Computed values

Within r2SCAN, W2RuCo2Si4 in P3m1 (remark: doubtful: the gap is so narrow that the bands may be inverted) is found to have an electron effective mass of 0.97 m_0.
α-BaZrP2O8 in C2/m was studied in rSCAN, where its electron effective mass equals 1.55 m_0.
Within SCAN, InBPAs in Pmn21 is found to have an electron effective mass of 0.34 m_0.
Within rVV10, C4Cl3CoO4Si in R3 is found to have an electron effective mass of 3.52 m_0.
Within LDA, GeI2 in P63mc is found to have an electron effective mass of 0.27 m_0.
CdScSbS in R3m was studied in WC (remark: doubtful: the gap is so narrow that the bands may be inverted), where its electron effective mass equals 0.21 m_0.
Within WC, BaSr2CdTe4 in P2/m (remark: doubtful) is found to have an electron effective mass of 0.11 m_0.
Sr2Ag2SeTeF2 in Cm was studied in r2SCAN, where its electron effective mass equals 0.28 m_0.
K2Se5 in C2/m was studied in MGGAC, where its electron effective mass equals 0.65 m_0.
YScCu2O2Se2 in P4mm was studied in LAK, where its electron effective mass equals 2.07 m_0.
KTlZn2P2 in P-3m1 was studied in PBEsol, where its electron effective mass equals 0.32 m_0.
Within PBEsol, α-Ga2O3 in R-3c is found to have an electron effective mass of 0.22 m_0. As measured, Ga2O3 (alpha (corundum, rhombohedral), R-3c) has an electron mass of 0.316 m_e (film, along c, infrared ellipsometry).
CsYbSe2 in P63/mmc was studied in r2SCAN, where its electron effective mass equals 0.46 m_0.
Within HSE06+D3, C6H6GaIO2 in P-1 is found to have an electron effective mass of 2.55 m_0.
BiN2F5 in Immm was studied in rev-vdW-DF2, where its electron effective mass equals 1.62 m_0.
Within r2SCAN, Cs2NiF5 in P4/mmm (remark: doubtful) is found to have an electron effective mass of 9.19 m_0.